{"formula": "FeNiAl₁₂", "sg": "Amm2, No. 38", "xc": "r2SCAN meta-GGA", "V/N [A^3/atom]": 14.8}
{"formula": "C₁₀H₁₀Fe₂O₆Se₂Sn", "sg": "P1̄, No. 2", "xc": "r²SCAN+rVV10", "V/N [A^3/atom]": 13.0}
{"formula": "Pt₅CuZn₆", "sg": "P2/m, No. 10", "xc": "r2SCAN meta-GGA", "V/N [A^3/atom]": 13.9}
{"formula": "Pd₄AuIn", "sg": "C2/m, No. 12", "xc": "r2SCAN meta-GGA", "V/N [A^3/atom]": 16.0}
{"formula": "YPtCuGa₂", "sg": "P4/nmm, No. 129", "xc": "r2SCAN meta-GGA", "V/N [A^3/atom]": 17.8}
{"formula": "K₃Cu₂CrCl₉", "sg": "P3̄m1, No. 164", "xc": "r²SCAN+U", "V/N [A^3/atom]": 22.9}
{"formula": "Fe4PtAl5", "sg": "P4/mmm", "xc": "r2SCAN meta-GGA", "V/N [A^3/atom]": 12.7}
{"formula": "Sr₁₀Al₄Si₆O", "sg": "Immm, No. 71", "xc": "r2SCAN meta-GGA", "V/N [A^3/atom]": 28.3}
{"formula": "Ta3Te4S2", "sg": "C2/m", "xc": "r²SCAN+rVV10", "V/N [A^3/atom]": 25.1}
{"formula": "LaZn₃", "sg": "R3̄m, No. 166", "xc": "r2SCAN meta-GGA", "V/N [A^3/atom]": 19.4}
{"formula": "ivsite (Na₃(HSO₄)(SO₄))", "xc": "r2SCAN meta-GGA", "V/N [A^3/atom]": 12.8, "experimental value": "volume = 12.90 Å³/atom (diffraction)"}
{"formula": "C16H15N2O3P", "sg": "P-1", "xc": "r²SCAN+rVV10", "V/N [A^3/atom]": 9.5}
{"formula": "RuSbPo", "sg": "P21/c", "xc": "r2SCAN meta-GGA", "V/N [A^3/atom]": 23.6}
{"formula": "CsInCl₂F₂", "sg": "P4/mmm, No. 123", "xc": "r²SCAN+rVV10", "V/N [A^3/atom]": 25.0}
{"formula": "Sr₂(CO₃)₂Cl", "sg": "C2/m, No. 12", "xc": "r2SCAN meta-GGA", "V/N [A^3/atom]": 14.4}
{"formula": "Rb₂KHTe", "sg": "P4/mmm, No. 123", "xc": "r²SCAN+rVV10", "V/N [A^3/atom]": 32.7}